orthorhombic SiP2 (Pbam): theory against experiment

Band gap: calculated: r2SCAN meta-GGA 1.55 eV; GW (G0W0 from r2SCAN) 2.10 eV; PBE+D3(BJ) 0.60 eV; HSE06@PBE 1.83 eV; GLLB-SC 1.92 eV; r2SCAN+D3(BJ) 1.35 eV; PBEsol+D3(BJ) 0.97 eV; r2SCAN+rVV10 1.39 eV; r2SCAN+D4 1.35 eV; DFT-LDA 1.01 eV; HSE06 hybrid DFT 1.87 eV | experiment: 1.89 eV (optical gap, 300 K, optical absorption)